Compound & Space group & System & Functional & Remark & Result & observed \\
\hline
Cd$_{2}$Be$_{2}$S$_{3}$Te & R3m, no. 160 & - & PET-OMat-S (machine-learned potential) & - & C$_{44}$ 21.33 GPa; polycrystalline Poisson's ratio ν (Hill average) 0.331; polycrystalline longitudinal elastic wave velocity v$_{l}$ 4.485 km s⁻¹; transverse sound velocity v$_{t}$ of the polycrystalline aggregate 2.256 km s⁻¹; Debye temperature Θ$_{D}$ from the average sound velocity 267.6 K & - \\
ZnCdO4 & P21/c & - & MACE-MPA-0 (machine-learned potential) & - & transverse sound velocity v$_{t}$ of the polycrystalline aggregate 2.633 km s⁻¹; Debye temperature Θ$_{D}$ from the average sound velocity 390.4 K & - \\
Sb$_{4}$SSe$_{3}$Te$_{2}$ & R3m, no. 160 & - & PBEsol+D3(BJ) & doubtful: it includes the strain energy of another functional's geometry & formation energy from the elements -0.19 eV atom⁻¹ & - \\
Ni$_{3}$Pt$_{6}$CoFe$_{2}$ & C2/m, no. 12 & - & EAM (force field) & - & volume 12.7 Å³/atom & - \\
W$_{3}$TaTi$_{2}$ & Cmmm, no. 65 & - & vdW-DF-C09 & - & N(E) within ~0.2 eV of E$_{F}$ 1.305 states/eV per atom & - \\
MnHgCl2 & C2/m & - & HISS & - & calculated band gap 2.55 eV & - \\
ZrTe & P4/nmm & +2.4% biaxial strain in the (001) plane, other dimensions held & vdW-DF3-opt1 & without LO-TO splitting & ω$_{max}$(Γ) 186 cm-1 & - \\
δ-Ga$_{2}$O$_{3}$ & - & - & OFR2 & - & volume 10.0 Å³/atom & Ga2O3 (C2/m): volume = 10.44 Å³/atom (273 K, diffraction) \\
AgEuSeF & P4/nmm, no. 129 & +3% [110] uniaxial strain & HSE & - & net spin moment 1.75 μB per atom & - \\
wurtzite BeO & - & sheared by +2.25% between the [1$\bar{1}$00] and [11$\bar{2}$0] axes & Tersoff (force field) & - & strain energy per atom 2.137 meV/atom; shear stress 4.109 GPa & - \\
Zr4GeC2P & P-6m2 & - & r²SCAN & - & density 6.304 g/cm³; nearest-neighbor distance averaged over all atoms 2.447 Å; a-axis length 3.410 Å; cell parameter along the c axis 12.88 Å; average Zr-site bond length (3 nearest neighbors) 2.345 Å & - \\
ZrTa3O6 & R-3 & - & MS1 & - & volume 14.1 Å³/atom & - \\